Simulation summary

HSE06 predicts that KNaCl2 (space group R-3m) has a calculated min. direct gap of 6.54 eV. PBEsol predicts that Ba2N (space group R-3m) has a V/N of 33 Å³/atom. Measurements on Ba2N (R-3m) find a volume of 35.03 Å³/atom (293 K, diffraction). r2SCAN gives Li4MgSb2 (space group P3m1) a V/N of 22 Å³/atom. r2SCAN+rVV10 predicts that InBF4 (space group Pbcn) has a calculated band gap of 4.6 eV. optB86b-vdW predicts that vacancy-ordered double perovskite Cs2SnI6 has a magnetization M of 0.0 μB/atom. r2SCAN gives BaPdBi2 (space group P4/nmm) a magnetization M of 0.0 μB/atom. r2SCAN predicts that K2Ga2As2O7 (space group Imm2) has an average electron effective mass of 1.83 m_0. r2SCAN+rVV10 predicts that BaPb2S3 (space group C2/m) has a hole effective mass in the heaviest direction of 1.80 m_0, a VB1–VB2 splitting at the VBM of 0.63 eV, a minimum interband spacing to the next-higher band over near-edge electron states of 0.70 eV, a smallest energy separation to the next band among states near the valence band maximum of 0.40 eV, an absolute CBM offset between spin channels of 0.00 eV and a magnitude of the exchange splitting of the valence band edge of 0.00 eV. r2SCAN gives Ba2HgSi (space group Fm-3m) a magnetization M of 0.0 μB/atom. PBEsol predicts that CaZn2Ga2 (space group I4/mmm) has a formation enthalpy of -0.4 eV atom⁻¹. r2SCAN+rVV10 predicts that Li2La3I5 (space group P-3m1) has a calculated density of 5.89 g cm⁻³ and an atomization energy per atom of 3.61 eV atom⁻¹. r2SCAN, for one domain at 0 K gives wurtzite MgSe an unsigned longitudinal piezoelectric modulus d in the c direction of 10.0 pC/N. r2SCAN predicts that YNb3S6 (space group Cm) (temperature: 300) has a r2SCAN Boltzmann-transport lattice thermal conductivity κl along the best-conducting direction at 300 K of 15.68 W/mK, a smallest principal value of the lattice thermal conductivity tensor at 300 K calculated with the r²SCAN functional of 5.77 W/mK, a lattice thermal conductivity anisotropy κ_max/κ_min at 300 K (r2SCAN) of 2.7, a direction-averaged phonon thermal conductivity of the isotopically pure crystal at 300 K from the Boltzmann transport equation with r2SCAN of 11.83 W/mK, a mode-averaged phonon linewidth normalized by frequency at 300 K with the r2SCAN meta-GGA of 0.4 % and a four-phonon contribution to the total scattering rate of heat-carrying phonons at 300 K (BTE, r2SCAN) of 3 %. r2SCAN predicts that CaSn3Te4 (space group Pm-3m) has a magnetization M of 0.0 μB/atom. r2SCAN gives RbLiIBr (space group Cmcm) a magnetization M of 0.0 μB/atom. G0W0 from r2SCAN gives MgTi2Rh2Sn2 (space group I-42d) (gap: G0W0, wavelength: 589, thickness: 30) a one-shot GW gap Eg to which the spectrum is adjusted of 1.01 eV. r2SCAN gives ScPd2Ge (space group Fm-3m) a V/N of 16 Å³/atom. r2SCAN+rVV10 gives Cs2B2S3O13 (space group P2_1/c) a formation enthalpy of -2.0 eV atom⁻¹. r2SCAN gives CoNi3N (space group Pm-3m) a V/N of 10 Å³/atom. r2SCAN gives YTe (space group P4/nmm) a calculated band gap of 0.0 eV. In experiments on YTe (Fm-3m), the band gap is 0 eV (a metal, no gap). PBEsol predicts that Ti2Ag (space group I4/mmm) has a logarithmic average phonon frequency ω_log of 16.4 meV and a λep⟨(ħω)²⟩ of 157 meV². r2SCAN gives La2YAl (space group P4/mmm) a calculated band gap of 0.0 eV. r2SCAN gives ThRu2SiC (space group Cmcm) a solar absorptance of a flat surface of 47 %, a LSPR quality factor −ε′/ε″ (λ = 800 nm) of 0.00, a reflectance (800 nm) of 51 %, a luminous transmittance in daylight (10 nm film) of 23 % and a reflectance difference between polarizations at 800 nm of 14 points. r2SCAN gives Ba6P2NCl3 (space group C2/m) a calculated density of 4.22 g cm⁻³, a formation energy with respect to competing phases of 35 meV per atom and an atomization energy per atom of 4.12 eV atom⁻¹. r2SCAN predicts that Ag5Ge (space group R32) has a formation enthalpy of 0.1 eV atom⁻¹. r2SCAN+rVV10 gives YAlS3 (space group Ama2) a formation enthalpy of -1.8 eV atom⁻¹. r2SCAN gives LiIr(SO4)2 (space group C2/m) a calculated density of 4.86 g cm⁻³, a formation energy with respect to competing phases of 6 meV per atom and an atomization energy per atom of 4.49 eV atom⁻¹. r2SCAN predicts that Sr3Ga2N4 (space group Pnnm) has a magnetization M of 0.0 μB/atom. r2SCAN predicts that TiVW4 (space group P4/mmm) has a calculated density of 14.99 g cm⁻³, a formation energy with respect to competing phases of 34 meV per atom, an atomization energy per atom of 6.92 eV atom⁻¹ and a density of states at the Fermi level of 0.73 per eV per atom. r2SCAN+rVV10 predicts that LiAgNb2O6 (space group R3) has a calculated density of 5.73 g cm⁻³ and an atomization energy per atom of 5.99 eV atom⁻¹. r2SCAN predicts that KBiTi2O6 (space group P1) has a formation enthalpy of -2.7 eV atom⁻¹. rev-vdW-DF2 predicts that KNaH2 (space group I4_1/amd) has a formation enthalpy of -0.2 eV atom⁻¹.